| Formula | Symmetry | System | Theory | Remark | Result | measured |
|---|---|---|---|---|---|---|
| titanium(IV) sulfide (TiS2) | P4_2/mnm | - | SevenNet-l3i5 (machine-learned potential) | - | atomic volume 19.9 Å³ per atom | TiS2 (C2/m): volume 39.12 Å³/atom (diffraction) |
| Ge2SiSn | R3m | In incorporated on the Si sublattice, substituted fraction x = 1/7 | optB86b-vdW | doubtful: it includes the strain energy of another functional's geometry | substitutional energy -0.04 eV | - |
| Sn2S3Se | Imm2 | Cl substituting for Se, 1 in 4 | r²SCAN | - | substitutional energy -0.47 eV | - |
| α-ThSi2-type lanthanum disilicide | - | Al incorporated on the Si sublattice, substituted fraction x = 1/20 | GGA-PBE | - | a-axis length 4.335 Å; c-axis lattice parameter 13.95 Å; average bond length at the dopant site (3 nearest neighbors) 2.442 Å; atomic volume change ΔΩ/Ω0 0.520 % | - |
| BiSbSeTe2 | - | two-dimensional crystal | PBE0@PBE | - | E_vac − E_VBM 5.63 eV | - |
| H16As3PF4 | Cm | - | DFT-LDA | - | electron effective mass 0.60 m0 | - |
| GaIn3P4(010) | Cm | film 8.2 angstroms in thickness | GGA-PBEsol | - | calculated Eg^dir 1.407 eV | In0.75Ga0.25P (P63mc): band gap 1.6 eV (nanostructure, 10 K, photoluminescence assigned to band-to-band emission) |
| AgCuLa2Si2 | P-6m2 | - | GGA-PBEsol | - | heat of formation -0.57 eV per atom | - |
| Cd2HgS2Te | P3m1 | - | PET-OMAD-S (machine-learned potential) | - | heat of formation -0.41 eV per atom | - |
| zinc chromite (ZnCr2O4) | I4_1/amd | F incorporated on the O sublattice, substituted fraction x = 1/16 | GGA-PBE | - | a-axis length 6.008 Å; c-axis lattice parameter 8.330 Å; average bond length at the dopant site (4 nearest neighbors) 2.172 Å; atomic volume change ΔΩ/Ω0 1.694 % | - |
| TiW4(010) | Fmmm | film 6.7 angstroms in thickness | GGA-PBEsol | - | density of states within about 0.2 eV of the Fermi energy 1.084 states/eV per atom | - |
| Ge2Mg3N6Si | P31m | - | GGA-PBEsol | doubtful | average nearest-neighbor distance for germanium atoms 1.755 Å | - |
| N5Nb2Ti3(110) | I4/mmm | film 8.6 angstroms in thickness | PET-OMAD-S (machine-learned potential) | - | specific surface energy 1.14 J m⁻² | - |
| anti-CdCl2-type cesium monoxide(11-20) | R-3m | film 6.2 angstroms in thickness | GGA-PBEsol | - | E_vac − E_VBM 2.41 eV | - |
| sodium lanthanum oxide (NaLaO2) | I4_1/amd | - | GGA-PBE | - | atomic volume 16.7 Å³ per atom | - |
| cubic double perovskite Ba2NaO6Os | - | - | HSE | doubtful | maximum local spin moment 0.490 μ_B | - |